PBEsol run on monoclinic HfZrO4 (HZO) (P2/c) finished: average volume per atom = 14 Å^3/atom
PBEsol run on cubic WRh7 (Fm-3m) finished: intrinsic resistivity at 300 K = 8 micro-ohm cm
sX-LDA run on hexagonal AlS (aluminum monosulfide) (P63/mmc), on the lattice of GaS finished: calculated lowest direct band-gap energy E_dir = 2.678 eV
HSE06 run on LaZnSn2Si (I4mm), on the lattice of LaZnAl2Si finished: calculated band gap = 0.0 eV
PET-OMat-S (machine-learned potential) run on tetragonal BeCu2SnSe4 (I-42m), on the lattice of BeCu2SnS4 (remark: without LO-TO splitting) finished: top zone-centre optical mode = 643 1/cm
HSE06 run on orthorhombic Sr3SiCl2 (Immm) finished: average volume per atom = 32 Å^3/atom
HSE06 run on orthorhombic Li3AlP2 (Ibam) finished: calculated band gap = 2.1 eV; vs experiment: Li3AlP2 (Cmce): band gap = 2.45 eV (powder, UV-Vis reflectance)
PBEsol run on hexagonal Au3Pd2In (P-6m2), on the lattice of Au3Ag2In finished: average nearest-neighbor distance = 2.859 Å, ⟨d⟩ from the Pd site to its 12 NNs = 2.906 Å
PBEsol run on orthorhombic CaYC4 (Cmmm) finished: near-Fermi-level density of states (DOS, window half-width ≈ 0.2 eV) = 0.151 states/eV per atom
r²SCAN run on orthorhombic La2AuNi2 (Immm) (remark: doubtful: two programs disagree under PBEsol) finished: unit cell dimension b = 5.727 Å
PET-OMat-S (machine-learned potential) run on orthorhombic B4PAsSb2 (Pmm2) (remark: without LO-TO splitting) finished: top zone-centre optical mode = 681 1/cm
PBEsol+D3 run on orthorhombic SbPO4 (antimony phosphate) (Cmcm) finished: calculated lowest direct band-gap energy E_dir = 3.505 eV
r²SCAN run on Zr4Si2CN (P-3m1), -0.75% biaxial strain in the (0001) plane finished: near-Fermi-level density of states (DOS, window half-width ≈ 0.2 eV) = 0.347 states/eV per atom, strain energy per atom = 1.379 meV/atom, mean in-plane normal stress in the tension-positive convention = -1.943 GPa
HSE06 run on trigonal MnHgS2 (P3m1) finished: volumetric mass density = 5.451 g/cm^3, average nearest-neighbor distance = 2.487 Å, lattice parameter a = 4.114 Å, unit-cell parameter c = 19.93 Å, ⟨d⟩ from the Mn site to its 4 NNs = 2.473 Å
MACE-MPA-0 (machine-learned potential) run on cubic BeZn3Te4 (P-43m) finished: formation energy = -0.5 eV/atom
r²SCAN run on orthorhombic ZrS (zirconium monosulfide) (Cmcm) finished: volumetric mass density = 5.776 g/cm^3, average nearest-neighbor distance = 2.642 Å, lattice parameter a = 3.405 Å, unit cell dimension b = 5.895 Å, unit-cell parameter c = 7.065 Å, mean S–neighbor distance (6 nearest neighbors) = 2.642 Å